Computed values

Task: estimate the MACE-MPA-0 (machine-learned potential) result for Co2PtNi in R3m.
Answer: formation energy from the elements 0.02 eV/atom

Q: What does PET-MAD-S 1.6 (machine-learned potential) give for SrAgSeBr in P4/nmm?
A: The cell volume per atom is 26.2 Å³ per atom.

Task: estimate the optB88-vdW result for Al$_3$Nb$_3$N$_8$ in R-3m.
Answer: harmonic mean of the directional hole effective masses 0.588 m₀

Task: estimate the GFN1-xTB (tight binding) result for ScB$_7$N$_8$ in Cm (uniaxial strain ε = +2% along [010]).
Answer: strain energy 7.515 meV per atom and σ$_{uniaxial}$ (tensile > 0) 13.11 GPa

Q: What does HSE06@PBE give for RbBe$_2$BO$_3$F$_2$ in R32?
A: The computed smallest direct gap is 7.930 eV.
Experiment gives RbBe2BO3F2 (R32) an optical gap of 8.18 eV (UV absorption edge).

Task: estimate the LDA result for AuBiTe$_2$ in P3m1.
Answer: cell volume per atom 35.3 Å³ per atom

Task: estimate the GGA-PBEsol result for Ir$_3$Co$_7$ in P3m1 ((0001)-plane biaxial strain: +1%, cell clamped out of plane).
Answer: electronic density of states near the Fermi level (within about 0.2 eV) 1.076 states/eV per atom, spin polarisation in the vicinity of the Fermi level -21.23 %, largest local spin magnetic moment μ$_{spin}$ 1.657 μ_B, strain energy 4.851 meV per atom and average in-plane normal stress (+ tensile, − compressive) 6.558 GPa

Task: estimate the GGA-PBE result for Pb$_3$ZrTi$_2$O$_9$ in Cmm2 (uniaxial strain ε = +3.6% along [010]).
Answer: distance from O to its farthest first-shell neighbor 2.123 Å and average transverse strain -2.429 %

Task: estimate the revTPSS result for Y$_3$TaO$_7$ in C222$_1$ (+3% (001) biaxial strain).
Answer: effective mass of electrons 1.18 m₀

Task: estimate the PBE+D3(BJ) result for ReSSe in P6$_3$mc.
Answer: cell length a 3.126 Å, c-axis length 12.60 Å, crystal density 9.260 g/cc, mean nearest-neighbour distance 2.435 Å, distance from selenium to the closest atom in its first coordination shell 2.578 Å and distance from Se to its farthest first-shell neighbor 2.578 Å

Task: estimate the HSE06@PBE result for Cd$_2$ZnS$_2$Se in Cm.
Answer: computed smallest direct gap 2.015 eV

Q: What does SevenNet-l3i5 (machine-learned potential) give for Sr2HfFeO6 in Fm-3m?
A: The lowest optical phonon frequency at Γ (imaginary shown as negative) is -106.3 cm⁻¹.

Q: What does GGA-PBE give for TiVO$_4$ in I-4m2 (-1% (110) biaxial strain)?
A: The cell length a is 3.773 Å, the c-axis length is 9.481 Å, the crystal density is 4.008 g/cc, the mean nearest-neighbour distance is 1.926 Å, the distance from titanium to the closest atom in its first coordination shell is 1.933 Å and the distance from Ti to its farthest first-shell neighbor is 2.018 Å.

Task: estimate the GGA-PBEsol result for Zn$_3$Pt$_3$Si$_2$ in Pmmm (external pressure of 12 GPa).
Answer: distance from Si to its farthest first-shell neighbor 2.743 Å and dilatation ΔV/V -5.743 %

Q: What does RPBE give for Ti$_2$ZnN$_2$ in P4mm?
A: The cell volume per atom is 15.7 Å³ per atom.

Task: estimate the r²SCAN+rVV10 result for BaAl$_2$HfO$_6$ in P4/mmm.
Answer: cell volume per atom 10.3 Å³ per atom

Task: estimate the GGA-PBEsol result for Zn2SSe in R3m.
Answer: formation energy from the elements -0.73 eV/atom

Q: What does LDA give for diopside (calcium magnesium metasilicate) (remark: without LO-TO splitting)?
A: The highest phonon wavenumber at q = 0 (without LO–TO splitting) is 1063 cm⁻¹.
Experiment gives it a highest zone-centre phonon of 1074 cm⁻¹ (powder, FTIR absorption peak).

Q: What does PBE+D3(BJ) give for Pt$_2$Te$_2$SeS in P3m1?
A: The ρ$_{0λ}$ along c is 27.28 10⁻¹⁶ Ω m².

Q: What does LDA give for hexagonal cadmium selenide (uniaxial strain ε = -1.5% along [11-20])?
A: The cell length a is 4.267 Å, the c-axis length is 6.985 Å, the crystal density is 5.837 g/cc, the mean nearest-neighbour distance is 2.603 Å, the distance from selenium to the closest atom in its first coordination shell is 2.603 Å and the distance from Se to its farthest first-shell neighbor is 2.610 Å.
As measured, unstrained CdSe (P63mc) has a density of 5.74 g/cm³ (300 K). As measured, unstrained CdSe (hexagonal, P63mc) has a = 4.3, c = 7.02 Å (single crystal).

Task: estimate the LDA result for Ni3Pt in Fm-3m.
Answer: computed energy band gap 0.00 eV

Q: What does GGA-PBE give for 3C-silicon carbide (uniaxial strain ε = +1.5% along [110])?
A: The crystal density is 3.123 g/cc, the mean nearest-neighbour distance is 1.900 Å, the distance from carbon to the closest atom in its first coordination shell is 1.900 Å, the distance from C to its farthest first-shell neighbor is 1.912 Å and the average transverse strain is -0.227 %.
In the lab, unstrained SiC (β, face-centered cubic, F-43m) shows a density of 3.22 g/cm³ (X-ray density).

Task: estimate the GGA-PBE result for lanthanum tantalate (LaTaO$_4$) in Cmc2$_1$.
Answer: distance from O to its farthest first-shell neighbor 2.095 Å

Task: estimate the WC result for Pd$_4$GeSi$_3$ in Pm.
Answer: electronic density of states near the Fermi level (within about 0.2 eV) 0.245 states/eV per atom

Q: What does AM05 give for aluminum diboride (AlB$_2$) in P6/mmm?
A: The computed energy band gap is 0.00 eV.

Task: estimate the rVV10 result for Sn$_5$Ge$_3$O$_8$ in Cm.
Answer: cell length a 23.82 Å, b 4.533 Å, c-axis length 5.338 Å, crystal density 5.484 g/cc, mean nearest-neighbour distance 2.085 Å and conventional unit-cell parameter β 99.30 degrees

Task: estimate the GGA-PBEsol result for GaIn$_4$P$_5$ in Imm2 (external pressure of 0.5 GPa).
Answer: cell length a 4.081 Å, b 20.43 Å, c-axis length 5.776 Å, crystal density 4.716 g/cc, mean nearest-neighbour distance 2.464 Å and In-site bond length averaged over the 4 nearest neighbours 2.532 Å

Q: What does GGA-PBEsol give for Li$_4$TaBiNb$_2$O$_{12}$ in R3 (uniaxial strain ε = -3% along [0001]) (remark: doubtful)?
A: The harmonic mean of the directional hole effective masses is 5.439 m₀.

Task: estimate the LDA result for Cd$_8$Se$_3$Te$_5$ in Pm (uniaxial strain ε = -1.2% along [010]) (remark: doubtful: the gap is so narrow that the bands may be crossed or inverted).
Answer: computed smallest direct gap 0.141 eV

Task: estimate the GGA-PBE result for CaTi$_4$Se$_8$ in R-3m.
Answer: crystal density 4.520 g/cc, mean nearest-neighbour distance 2.592 Å, cell length a 7.181 Å, c-axis length 21.31 Å and Se-site bond length averaged over the 3 nearest neighbours 2.583 Å

Q: What does GFN1-xTB (tight binding) give for NbWSe$_4$ in P-3m1 (-1.6% (0001) biaxial strain)?
A: The electronic density of states near the Fermi level (within about 0.4 eV) is 0.605 states/eV per atom, the strain energy is 4.210 meV per atom and the average in-plane normal stress (+ tensile, − compressive) is -2.414 GPa.

Task: estimate the GGA-PBEsol result for W$_3$Mo$_5$ in Cmm2 (uniaxial strain ε = +2.4% along [100]).
Answer: electronic density of states near the Fermi level (within about 0.2 eV) 0.608 states/eV per atom, strain energy 9.941 meV per atom and σ$_{uniaxial}$ (tensile > 0) 8.879 GPa